MgS in No. 136, +1% biaxial strain parallel to (110)
functional: PET-MAD-S 1.6+D3(BJ) (machine-learned potential)
volume: 23.5 Å3/atom
measured: unstrained MgS (Fm-3m): volume = 17.61 Å³/atom (diffraction)

CsKAuP in No. 11
functional: DFT-r2SCAN
remark: doubtful
static relative permittivity: 12.6

B19 TiPt in No. 51
functional: RPA@PBEsol
remark: doubtful: it includes the strain energy of another functional's geometry
E_form: -0.97 eV atom⁻¹

TiNi2Al in P63/mmc
functional: DFT-PBEsol
near-Fermi-level density of states (DOS, window half-width ≈ 0.2 eV): 0.708 states/eV per atom
VRH shear modulus G: 66.32 GPa
Hill-averaged Young's modulus: 176.2 GPa
elastic constant C11: 291.8 GPa
elastic constant C12: 115.1 GPa
elastic constant C13: 109.5 GPa
measured: TiNi2Al (phase not stated): Young's modulus = 262.3 GPa (reaction phase in brazed joint, nanoindentation)

CsBr2 in No. 12
functional: DFT-PBEsol
remark: without LO-TO splitting
highest phonon wavenumber at q = 0 (without LO–TO splitting): 222 cm^-1

BaCaSe2O6 in No. 148
functional: DFT-HSE06
volume: 16.9 Å3/atom

In2Al2SbAs3 in No. 8
functional: PET-OMat-S (machine-learned potential)
volume: 27.9 Å3/atom

WPtCd in No. 129, -1.5% biaxial strain parallel to (001)
functional: DFT-r2SCAN
lattice constant a: 2.758 Å
lattice parameter c: 13.09 Å
density: 16.39 g/cc
mean NN distance: 2.738 Å
smallest first-neighbour distance of cadmium: 2.758 Å
maximum first-shell Cd–neighbour separation r_max: 3.280 Å

C3BrN in No. 11
functional: rVV10
bulk modulus B0: 16 GPa

chalcopyrite ZnSiAs2 in I-42d, at 6 GPa
functional: DFT-HSE06
theoretical energy gap: 1.67 eV
measured: ZnSiAs2 (chalcopyrite, I-42d) at ambient pressure: band gap = 1.74 eV (300 K)

Sr3YO in Pm-3m
functional: DFT (LDA)
E_form: -1.03 eV atom⁻¹

VZnGa2 in No. 123
functional: MACE-MPA-0 (machine-learned potential)
bulk modulus B0: 104 GPa

CrB-type VB in No. 63, uniaxially strained by -1.6% along [010]
functional: DFT-PBEsol
remark: without LO-TO splitting
highest phonon wavenumber at q = 0 (without LO–TO splitting): 799 cm^-1

LaFBr2 in No. 194
functional: HSE06+BSE
remark: doubtful
EB of the lowest-lying direct exciton: 1.167 eV
lowest dipole-allowed exciton energy: 3.959 eV
real part of the complex refractive index at 589 nm with excitonic effects: 1.965

SrPd2Sn2 in No. 12
functional: DFT-PBEsol
volume: 23.3 Å3/atom

PtCo2Si2 in P4/mbm
functional: DFT-r2SCAN
E_form: -0.40 eV atom⁻¹